Simulation summary

When Ga$_{16}$Co$_{3}$Er$_{4}$ [P4/mmm] is calculated with GGA-PBE, the volume is 17 A^3/atom.

We ran GGA-PBEsol on Cs2AuAsBr6 [Fm-3m] and found that its volume is 31 A^3/atom.

When NbTa$_{2}$N$_{3}$ [P$\bar{6}$2c] is calculated with GGA-PBEsol, the volume is 11 A^3/atom.

We ran PET-OMAD-S+D3(BJ) (machine-learned potential) on TiGe3O8 [C2/m] (+1% biaxial strain in the (010) plane) and found that its volume is 10 A^3/atom.

When Y$_{2}$PF$_{3}$ [Cmmm] (at 6 GPa) is calculated with PET-MAD-S 1.6 (machine-learned potential), the volume is 22 A^3/atom.

When Sc2InN3 [P4/mmm] (+3% uniaxial strain along [001]) is calculated with GGA-PBEsol, the volume is 12 A^3/atom.

When NiPdPtFe [Pmmm] is calculated with EAM (force field), the volume is 13 A^3/atom.

When TiTaN$_{2}$ [P4/mmm] (+2.4% isotropic strain within the (001) plane) is calculated with CHGNet 0.3.0 (machine-learned potential), the volume is 10 A^3/atom.

When Ru$_{2}$ThGe$_{2}$ [I4/mmm] is calculated with r²SCAN+rVV10, the volume is 18 A^3/atom.

When zinc-blende ZnS [F-43m] (-1% uniaxial strain along [111]) is calculated with Stillinger-Weber (force field), the volume is 20 A^3/atom. In experiments on unstrained ZnS (F-43m), the volume is 20.51 Å³/atom (diffraction).

When Mo$_{2}$W$_{2}$Nb [Fmm2] (-0.75% isotropic strain within the (001) plane) is calculated with GGA-PBEsol, the volume is 16 A^3/atom.

We ran optB88-vdW on zirconium(IV) telluride [P$\bar{3}$m1] (+2% isotropic strain within the (0001) plane) and found that its volume is 32 A^3/atom.

When WTi$_{4}$C$_{5}$ [R$\bar{3}$m] is calculated with r²SCAN, the volume is 10 A^3/atom.

When WSSe [P-3m1] is calculated with PBE+D3(BJ), the volume is 19 A^3/atom.

When Ga$_{4}$Fe$_{3}$Ru$_{3}$Tb$_{10}$ [R3] is calculated with GGA-PBE, the volume is 22 A^3/atom.

When Cr$_{3}$Ge [Pm$\bar{3}$n] (-1% isotropic strain within the (001) plane) is calculated with PET-OMAD-S (machine-learned potential), the volume is 11 A^3/atom.

We ran GGA-PBEsol on ordered Ge$_{0.5}$Sn$_{0.5}$Si$_{2}$N$_{4}$ [P1] (uniaxial strain ∥ [100]: -1.2%) and found that its volume is 11 A^3/atom.

We ran PBE+U on MnCdTe$_{2}$ [Cm] and found that its volume is 35 A^3/atom.

When ordered Ba$_{0.5}$Sr$_{0.5}$ZrO$_{3}$ [Fm$\bar{3}$m] is calculated with PET-MAD-S 1.6 (machine-learned potential), the volume is 15 A^3/atom.

When rock-salt vanadium(III) nitride [Fm$\bar{3}$m] is calculated with GGA-PBE, the volume is 9 A^3/atom. Experimentally, it has a volume of 8.82 Å³/atom (293 K, diffraction).

We ran PBE+D3 on rutile MgF2 [P42/mnm] and found that its volume is 11 A^3/atom. In experiments on it, the volume is 10.88 Å³/atom (diffraction).

We ran r²SCAN+rVV10 on SnCdO$_{2}$ [P4/nmm] and found that its volume is 16 A^3/atom.

When Ni2Ag3Cu2Ga [Pmmm] (-3% biaxial strain in the (001) plane) is calculated with PET-OMat-S (machine-learned potential), the volume is 14 A^3/atom.

When Si3Ge2Sn [P3m1] (-1% uniaxial strain along [0001]) is calculated with GGA-PBE, the volume is 24 A^3/atom.